Calculated properties

Formula; Symmetry; System; Method; Remark; Result; experiment
monoclinic K2Te5; C2/m; Sb incorporated on the Te sublattice (4-fold site), substitution level 1/20; HSE06; doubtful: the moment doesn't fit the electron count, so bands are partly filled on this k-mesh; "theoretical widest band gap in the vicinity of the Fermi level 0.741 eV; theoretical energy separation between the highest filled and lowest empty states 0.000 eV; total spin moment per cell 0.750 μ_B; maximum site-projected spin moment 0.165 μ_B"; -
VS2N3Br2; P-1; neutral N vacancy (site 1 of 3), 32-atom cell; HSE06+D3(BJ); doubtful: the cells may be in different spin or electronic states, so their differences needn't come from the stated change; "theoretical widest band gap in the vicinity of the Fermi level 1.497 eV; theoretical energy separation between the highest filled and lowest empty states 1.497 eV"; -
Cu2WO5; C2/m; -; HSE12; doubtful; theoretical widest band gap in the vicinity of the Fermi level 3.912 eV; -
tetragonal CaGa2SiN4; I-42m; neutral N interstitial, 32 atoms/cell; HSE06; -; "theoretical widest band gap in the vicinity of the Fermi level 2.066 eV; theoretical energy separation between the highest filled and lowest empty states 2.066 eV; total spin moment per cell 1 μ_B; maximum site-projected spin moment 0.338 μ_B"; -
Mg2FeTaO6; R3; -; HSE06; not the ground state; "theoretical widest band gap in the vicinity of the Fermi level 3.777 eV; theoretical energy separation between the highest filled and lowest empty states 3.777 eV; maximum site-projected spin moment 4.121 μ_B"; -
Sr3Sc4O9; R3; Ca substituting for Sc (site 2 of 4), 1 in 8; HSE06; -; "theoretical widest band gap in the vicinity of the Fermi level 4.275 eV; theoretical energy separation between the highest filled and lowest empty states 0.561 eV; total spin moment per cell 1 μ_B; maximum site-projected spin moment 0.286 μ_B"; -
Ta3O7F; Cmmm; S substituting for O (site 3 of 3), 14.3% S; HSE06; -; "theoretical widest band gap in the vicinity of the Fermi level 2.675 eV; theoretical energy separation between the highest filled and lowest empty states 2.675 eV"; -
ZrTiO4; P2/c; Hf substituting for Zr, 1 in 4; HSEsol; -; "theoretical widest band gap in the vicinity of the Fermi level 4.678 eV; theoretical energy separation between the highest filled and lowest empty states 4.678 eV"; undoped ZrTiO4 (alloy, Pbcn): band gap 3.65 eV (diffuse reflectance at room temperature)